Q: What does GGA-PBEsol give for Ti2Si3 (space group P63/mmc)?
A: The bulk modulus is 120 GPa.

Task: estimate the HSE result for PbSnMg$_2$S$_2$Se$_2$ (space group Cm) (-1% [001] uniaxial strain).
Answer: calculated band gap 1.55 eV

Task: estimate the HSE result for SnZn$_2$PtBa (space group I4mm).
Answer: volume 23.5 Å³ per atom

Q: What does WC give for MgZnO2 (space group P3m1)?
A: The calculated smallest direct gap is 1.708 eV.
Experiment gives MgZnO2 (alloy, P63mc) a band gap of 4.5 eV (film).

Task: estimate the r²SCAN result for MoP$_2$ (space group Cmc2$_1$) (biaxially strained by -1% in the (100) plane).
Answer: lowest optical phonon at the zone centre (negative if imaginary) 220.7 cm⁻¹

Q: What does rigid-ion Morse (force field) give for MgAl2TiO6 (space group R3) (-3.6% uniaxial strain along [0001], other dimensions held)?
A: The energy relative to the unstrained cell is 14.97 meV/atom and the uniaxial stress, positive in tension is -14.52 GPa.

Task: estimate the GGA-PBEsol result for TiNbAl6 (space group Cmmm).
Answer: elastic Debye temperature 662.1 K

Q: What does r²SCAN give for Ir$_3$Hf$_2$Sc (space group P4/mmm)?
A: The density is 15.83 g/cm³, the mean distance to the nearest neighbour is 2.807 Å, the lattice constant a is 3.117 Å, the lattice constant c is 10.57 Å and the mean distance from the Ir site to its 14 nearest neighbours is 3.006 Å.

Q: What does r2SCAN+D3(BJ) give for InGaS2Se (space group Cmc21)?
A: The mean electron effective mass is 0.21 electron masses.

Task: estimate the r2SCAN+rVV10 result for Pt$_2$FeMg (space group P4/mmm).
Answer: net magnetic moment 0.93 μB per atom

Q: What does BEEF-vdW give for AlPtO$_2$ (space group R$\bar{3}$m)?
A: The formation energy is -2.02 eV per atom.

Q: What does optB88-vdW give for GaZnRh$_4$Sc$_2$ (space group P4/mmm) (remark: doubtful: it includes the strain energy of another functional's geometry)?
A: The formation energy is -0.92 eV per atom.

Q: What does GGA-PBEsol give for InCa$_2$SbO$_6$ (space group C2/m) (+1.6% biaxial (100) strain at constant perpendicular cell length) (remark: without LO-TO splitting)?
A: The highest zone-center phonon frequency is 676 cm⁻¹.

Task: estimate the r²SCAN result for Ir3RhCu (space group Cm).
Answer: density of states within about 0.4 eV of the Fermi level 0.938 states/eV per atom and highest zone-centre vibration of the computed cell 219.4 cm⁻¹

Q: What does HSE give for Bi$_2$NiIn$_2$Ag (space group F222)?
A: The volume is 22.6 Å³ per atom.

Task: estimate the vdW-DF result for Ru$_4$Nb$_5$Hf$_3$ (space group I4/mmm) (+2% [001] uniaxial strain, lateral dimensions fixed).
Answer: density of states within about 0.4 eV of the Fermi level 0.830 states/eV per atom

Task: estimate the r²SCAN result for B19 AuTi.
Answer: lowest optical phonon at the zone centre (negative if imaginary) 72.03 cm⁻¹

Q: What does r²SCAN give for ordered Ba$_{0.8}$Ca$_{0.2}$Se (space group R$\bar{3}$m) (+2.25% shear deformation between [0001] and [1$\bar{1}$00])?
A: The lowest optical phonon at the zone centre (negative if imaginary) is 39.97 cm⁻¹.

Task: estimate the HSE result for MgCa$_4$Te$_3$S$_2$ (space group Imm2).
Answer: volume 27.6 Å³ per atom

Task: estimate the AK13 result for MoBa$_3$O$_6$ (space group C2/m) (biaxially strained by +1.5% in the (001) plane).
Answer: calculated smallest direct gap 2.828 eV

Q: What does GGA-PBEsol give for OsLaRa$_2$O$_6$ (space group Fm$\bar{3}$m) (remark: not the ground state)?
A: The volume is 15.9 Å³ per atom.

Q: What does AM05 give for AlAg$_3$ (space group Cmmm)?
A: The volume is 16.2 Å³ per atom.

Q: What does r²SCAN give for FeTi$_2$H$_2$ (space group I4/mmm)?
A: The volume is 9.4 Å³ per atom.

Q: What does PET-OMat-S (machine-learned potential) give for InTi$_2$ScN (space group P4/mmm) (remark: doubtful: the cell and its end members may not have kept one structure)?
A: The energy of mixing from Ti3InN and Sc3InN in the Pm-3m structure is 23.64 meV/atom.

Task: estimate the r2SCANh result for BiAgSBr$_2$ (space group Cmcm).
Answer: calculated smallest direct gap 1.300 eV

Q: What does HISS give for AlPdRh$_2$ (space group P4/mmm) (cell parameters taken from Rh$_2$CuAl)?
A: The density of states within about 0.2 eV of the Fermi level is 0.533 states/eV per atom and the mean Fermi velocity is 4.721 10⁵ m/s.

Task: estimate the r2SCAN+D4 result for AgKF$_2$ (space group P6$_3$/mmc).
Answer: lowest optical phonon at the zone centre (negative if imaginary) 37.13 cm⁻¹, mean electronic relative permittivity 2.563, long-wavelength refractive index (mean over directions) 1.601 and birefringence (extraordinary less ordinary index) -0.033

Task: estimate the SevenNet-0 (machine-learned potential) result for Co2FeAl (space group Fm-3m) (+1.5% uniaxial strain along [111]).
Answer: energy relative to the unstrained cell 1.858 meV/atom and uniaxial stress, positive in tension 3.348 GPa

Q: What does r²SCAN give for CdAg$_2$I$_4$ (space group I$\bar{4}$2m)?
A: The formation energy is -0.63 eV per atom.

Task: estimate the HSE result for Cu$_2$Ni$_3$Y (space group P6/mmm).
Answer: density of states within about 0.2 eV of the Fermi level 0.409 states/eV per atom, shear modulus (Hill average) 61.35 GPa, Young's modulus (Hill average) 160.0 GPa, elastic constant C11 211.6 GPa, elastic constant C12 97.97 GPa and elastic constant C13 88.08 GPa

Q: What does vdW-DF-cx give for Pt$_{10}$WMn (space group C2/m) (remark: not the ground state; doubtful: it includes the strain energy of another functional's geometry)?
A: The formation energy is -0.22 eV per atom.

Q: What does r2SCAN+SOC give for VZrHfN$_3$ (space group P$\bar{6}$m2)?
A: The density of states within about 0.4 eV of the Fermi level is 0.518 states/eV per atom.